Crystal; Space group; Functional; Remark; Volume [Å³ per atom]; experiment
Zn5Co2La; #71; SevenNet-l3i5 (machine-learned potential); -; 16.6; -
CaNi2In2; P-1; HISS; doubtful: it relaxed to a cell whose proportions differ from the given one's by over 8%; 20.0; -
FeCuSr2O3S; #129; r2SCAN; -; 14.8; -
BiSb3S2Se2Te2; #6; PET-OMat-S+D3(BJ) (machine-learned potential); -; 28.0; -
Hf2Te3Se5; Pm; PET-OMAD-S (machine-learned potential); -; 26.3; -
ZrVCN; #166; r2SCAN; -; 10.6; -
Au2CuAg5; #25; PBEsol; -; 16.1; -
Ni2Co3Fe2; #12; MACE-MPA-0 (machine-learned potential); -; 11.2; -
Al2GaBN4; #82; PET-MAD-S 1.6+D3(BJ) (machine-learned potential); -; 9.3; -
Fe7Ir; I4/mmm; PBEsol; -; 11.6; -
InSb3S6; #36; rVV10; -; 26.7; -
Au7PtTi; #44; SevenNet-0 (machine-learned potential); doubtful: it relaxed to a cell whose proportions differ from the given one's by over 8%; 17.5; -
Al3Li2NiY3; #189; PBEsol; -; 19.7; -
Cu3Ni4; #139; PBEsol; -; 10.7; -
Nb4BC7; #187; r2SCAN; -; 9.1; -
CuAu3Ag6; C2; r2SCAN; -; 16.8; -
Bi2CdCa2; #36; MACE-MPA-0 (machine-learned potential); -; 31.2; -
Zn2HgTe3; #156; Stillinger-Weber (force field); -; 30.0; -
Al2La3Ge4; #12; PET-OMAD-S (machine-learned potential); -; 22.5; -
Hf3Ge2; #127; SevenNet-l3i5 (machine-learned potential); -; 19.1; -
GaIn4P3As2; #44; PET-OMAD-S (machine-learned potential); -; 25.3; -
AlInMg; #129; r²SCAN+rVV10; -; 20.7; -
PdTa; #123; r²SCAN+SOC; -; 16.0; -
In2Fe8Zr3Hf3; #8; r2SCAN; -; 15.2; -
In6N3PAs2; P31m; PBEsol; -; 20.9; -
ZnTe; P42/mnm; PET-MAD-S 1.6 (machine-learned potential); -; 30.0; ZnTe (F-43m): volume = 28.08 Å³/atom (diffraction)
Al8GaScN10; #8; PET-MAD-S 1.6 (machine-learned potential); -; 10.9; -
NiC2N2SeS; #8; rev-vdW-DF2; -; 16.4; -
HfSb3; #63; PET-OMat-S (machine-learned potential); -; 25.0; -
WMoTa14; #65; r2SCAN; -; 17.8; -
Mg4La4ZnCd3In4; P-43m; r²SCAN+D3(BJ)+SOC; -; 25.1; -
BiRu4Y3; #12; PET-OMat-S (machine-learned potential); -; 19.3; -